We ran LDA on a freestanding sheet of W₂S₂SeTe (remark: doubtful) and found that its conduction band minimum below the vacuum level is 4.00 eV.
When In₂Al₂AsSb₃ (#42) is calculated with PBEsol+D3(BJ), the theoretical min. direct gap is 0.334 eV.
We ran PET-MAD-S 1.6 (machine-learned potential) on GaAl₃N₂As₂ (#8) (biaxially strained by -1% in the (010) plane) and found that its volume is 15.6 Å³/atom.
We ran PBEsol on Nb₄VB₆ (#65) and found that its volume is 10.3 Å³/atom.
When Cu₂HgSiS₂TeSe (#1) is calculated with optB88-vdW, the electron effective mass is 0.10 m₀.
In experiments on unstrained AgAlO2 (P63/mmc), the volume is 11.09 Å³/atom (diffraction). When AgAlO2 (P63/mmc) (+1.2% biaxial strain in the (11-20) plane) is calculated with TPSS, the volume is 11.4 Å³/atom.
We ran LDA on Cs₂NbO₃F (#107) and found that its E_f is -2.99 eV per atom.
When AgGaSe2 (P42/m) (on the lattice of AgAlSe2) is calculated with r²SCAN, the polycrystalline shear modulus in the Voigt-Reuss-Hill approximation is 4.09 GPa, the Young's modulus E in the Hill approximation is 10.95 GPa, the second-order elastic constant C11 is 18.06 GPa, the second-order elastic constant C12 is 3.67 GPa and the second-order elastic constant C13 is 6.25 GPa.
When Sr2LuAsO6 (C2/m) is calculated with MACE-MPA-0 (machine-learned potential) (remark: without LO-TO splitting), the highest-frequency Γ mode without LO–TO splitting is 748 cm-1.
We ran PET-OMat-S (machine-learned potential) on Zr₇Mn₂ (#12) and found that its polycrystalline shear modulus in the Voigt-Reuss-Hill approximation is 34.61 GPa, its Young's modulus E in the Hill approximation is 93.22 GPa, its Poisson's ratio (Hill) is 0.347, its longitudinal sound speed in the polycrystalline material is 4.638 km s⁻¹, its S-wave velocity of the polycrystalline material is 2.246 km s⁻¹ and its Debye temperature derived from elastic moduli is 276.3 K.
We ran r²SCAN on orthorhombic distrontium germanide (#62) and found that its hole eff. mass (directional harmonic avg.) is 0.322 m₀.
We ran r²SCAN on TaMnPtRh (#119) and found that its longitudinal sound speed in the polycrystalline material is 4.739 km s⁻¹, its S-wave velocity of the polycrystalline material is 2.437 km s⁻¹ and its Debye temperature derived from elastic moduli is 328.8 K.
When CdZn₄SeTe₄ (#8) (shear strain of +3.6% between the [0001] and [11̄00] directions) is calculated with GLLB-SC, the theoretical min. direct gap is 0.864 eV.
When Ce₂MnIr₄As₃ (#115) is calculated with PBEsol+SOC (remark: not the ground state), the DOS near EF (about ±0.2 eV) is 0.949 states/eV per atom, the max. atomic spin moment ms is 2.571 Bohr magnetons and the largest absolute orbital contribution to an atom's magnetic moment is 0.074 Bohr magnetons.
When In₂ScPd₃ (#123) is calculated with BEEF-vdW, the DOS near EF (about ±0.2 eV) is 0.493 states/eV per atom, the polycrystalline shear modulus in the Voigt-Reuss-Hill approximation is 36.93 GPa, the Young's modulus E in the Hill approximation is 98.62 GPa, the second-order elastic constant C11 is 132.0 GPa, the second-order elastic constant C12 is 87.05 GPa and the second-order elastic constant C13 is 80.37 GPa.
We ran vdW-DF-cx on CaPbZn₂O₂S₂ (#156) and found that its volume is 18.3 Å³/atom.
When SrCa2TeN4 (Pmn21) is calculated with r²SCAN, the volume is 18.4 Å³/atom.
When inverse Heusler Mn₂CoGe (#216) is calculated with r2SCAN-L (remark: doubtful), the volume is 11.8 Å³/atom.
When FePt₄Zn (#123) (biaxially strained by -3% in the (001) plane) is calculated with LDA (remark: doubtful), the E_MCA (positive: easy axis, negative: easy plane) is 0.810 meV per atom and the uniaxial magnetocrystalline anisotropy constant Ku (positive for easy axis) is 9.650 MJ/m³.
We ran r²SCAN on HgMg3S3Te (P3m1) and found that its crystallographic density Dx is 3.971 g cm⁻³, its mean nearest-neighbour distance is 2.511 Å, its unit-cell edge length a is 4.199 Å, its c-axis lattice parameter is 13.62 Å and its avg. NN distance at the Mg site (4 neighbors) is 2.570 Å.
We ran MACE-MPA-0 (machine-learned potential) on anhydrous copper nitroprusside (FeCuC₅N₆O) (biaxially strained by +0.8% in the (110) plane) and found that its volume is 20.1 Å³/atom.
We ran r2SCAN+D3(BJ) on Mo2ReSnS8 (Amm2) and found that its E_f is -0.59 eV per atom.
When FePt₆Zn (#123) is calculated with WC, the theoretical electronic band gap is 0.00 eV.
When Nb₃WMo₄ (#123) is calculated with rev-vdW-DF2, the DOS near EF (about ±0.2 eV) is 0.544 states/eV per atom.